cubic Ag<sub>2</sub>Pb in Fm-3m, #225 by PET-OMat-S (machine-learned potential) (remark: without LO-TO splitting) → highest Γ-point phonon frequency 111 cm⁻¹
tetragonal BrIK<sub>2</sub> in P4/mmm, #123, +2.25% [100]/[001] shear strain by DFT-PBE (remark: without LO-TO splitting) → highest Γ-point phonon frequency 132 cm⁻¹
rutile-type O<sub>2</sub>Zr, +3.6% (001) biaxial strain by DFT-PBE (remark: without LO-TO splitting) → highest Γ-point phonon frequency 691 cm⁻¹; vs expt.: unstrained O2Zr (monoclinic, P21/c): highest zone-centre phonon 753 cm⁻¹ (powder, Raman spectroscopy)
NbP in I41md by PET-OMat-S (machine-learned potential) (remark: without LO-TO splitting) → highest Γ-point phonon frequency 365 cm⁻¹; vs expt.: highest zone-centre phonon 391 cm⁻¹ (single crystal, Raman at room temperature)
B2 AlNi, +2.4% [001] uniaxial strain by EAM (force field) (remark: without LO-TO splitting) → highest Γ-point phonon frequency 327 cm⁻¹
2H-AlP, -2.4% (11-20) biaxial strain by DFT (LDA) (remark: without LO-TO splitting) → highest Γ-point phonon frequency 454 cm⁻¹
tetragonal BrClCs<sub>2</sub> in P4/mmm, #123, +3.6% (001) biaxial strain, out-of-plane dimension fixed by PET-OMAD-S (machine-learned potential) (remark: without LO-TO splitting) → highest Γ-point phonon frequency 107 cm⁻¹
trigonal MgN<sub>2</sub>Sn in P3m1, #156, at a pressure of 12 GPa by MACE-MPA-0 (machine-learned potential) (remark: without LO-TO splitting) → highest Γ-point phonon frequency 674 cm⁻¹
cubic AsAuCl<sub>6</sub>K<sub>2</sub> in Fm-3m, #225 by PET-MAD-S 1.6 (machine-learned potential) (remark: without LO-TO splitting) → highest Γ-point phonon frequency 293 cm⁻¹
CdI2-type O<sub>2</sub>Pt, +3.6% (0001) biaxial strain by DFT (LDA) (remark: without LO-TO splitting) → highest Γ-point phonon frequency 538 cm⁻¹; vs expt.: unstrained O2Pt (α, P-3m1): highest zone-centre phonon 560 cm⁻¹ (Eg, highest of Raman-active modes only, Raman scattering)
cubic Mg<sub>3</sub>O<sub>4</sub>Zn in Pm-3m, #221 by DFT-r2SCAN (remark: doubtful; without LO-TO splitting) → highest Γ-point phonon frequency 541 cm⁻¹
In2GaAlO6 in P-6m2, -1.6% uniaxial strain along [0001] by DFT-PBE (remark: without LO-TO splitting) → highest Γ-point phonon frequency 722 cm⁻¹
orthorhombic HNNb in Pmn2<sub>1</sub>, #31 by SevenNet-0 (machine-learned potential) (remark: without LO-TO splitting) → highest Γ-point phonon frequency 1473 cm⁻¹
2H-AlCuO<sub>2</sub> by PBEsol+D3(BJ) (remark: without LO-TO splitting) → highest Γ-point phonon frequency 853 cm⁻¹; vs expt.: AlCuO2 (delafossite, R-3m): highest zone-centre phonon 767 cm⁻¹ (powder, Raman spectroscopy)
cubic O<sub>3</sub>SrTi by r2SCAN+D3(BJ) (remark: without LO-TO splitting) → highest Γ-point phonon frequency 543 cm⁻¹; vs expt.: highest zone-centre phonon 546 cm⁻¹ (cubic perovskite, earlier experimental reports)
anti-K2NiF4-type Bi<sub>2</sub>Ca<sub>4</sub>O, -3% [001] uniaxial strain by DFT-PBEsol (remark: without LO-TO splitting) → highest Γ-point phonon frequency 310 cm⁻¹